First-principles data

According to LDA, AlBP₂ in R3m (+2% uniaxial strain along [11-20]) has an atomic volume of 16 A^3/atom. According to LDA, V₂AlC MAX phase (at 6 GPa) has an atomic volume of 11 A^3/atom. At the EAM (force field) level, B20 PdAl shows an atomic volume of 16 A^3/atom. At the WC level, TaWN in P3m1 shows an atomic volume of 13 A^3/atom. Measurements on unstrained SiC (P63mc) find a volume of 10.34 Å³/atom (diffraction). At the Vashishta (force field) level, 2H-SiC in P63mc (-1.2% uniaxial strain along [0001]) shows an atomic volume of 10 A^3/atom. At the SevenNet-l3i5 (machine-learned potential) level, Sn2Cu in P-3m1 (remark: doubtful: it relaxed to a cell whose proportions differ from the given one's by over 8%) shows an atomic volume of 23 A^3/atom. According to PBEsol, ordered AlSb₀.₇₅P₀.₂₅ in P4̄3m has an atomic volume of 27 A^3/atom. According to r²SCAN, ordered Ge₀.₅Si₀.₅C in P4̄m2 has an atomic volume of 11 A^3/atom. Experiment gives BaGe (Cmcm) a volume of 32.45 Å³/atom (diffraction). At the PET-OMAD-S (machine-learned potential) level, BaGe in Cmcm shows an atomic volume of 32 A^3/atom. According to PBEsol, ordered Sr₀.₅Ca₀.₅Cd₂P₂ in C2/m has an atomic volume of 22 A^3/atom. At the LDA level, GaAl₂P₂Sb in P3m1 (+1% uniaxial strain along [0001]) shows an atomic volume of 23 A^3/atom. When NiB (Cmcm) at ambient pressure is measured, the volume is 8.02 Å³/atom (diffraction). At the PBEsol level, CrB-type NiB (at 6 GPa) shows an atomic volume of 8 A^3/atom. According to PET-OMat-S (machine-learned potential), YAuGa in P6₃/mmc has an atomic volume of 21 A^3/atom. According to GFN1-xTB (tight binding), zinc-blende Sn₀.₅Ge₀.₅ has an atomic volume of 28 A^3/atom. At the r²SCAN level, γ-MoC in P6̄m2 (at 10 GPa) shows an atomic volume of 10 A^3/atom. When unstrained GaAs (F-43m) is measured, the volume is 22.59 Å³/atom (diffraction). At the r2SCAN+D3(BJ) level, zinc-blende GaAs (-1% biaxial strain in the (001) plane) shows an atomic volume of 22 A^3/atom.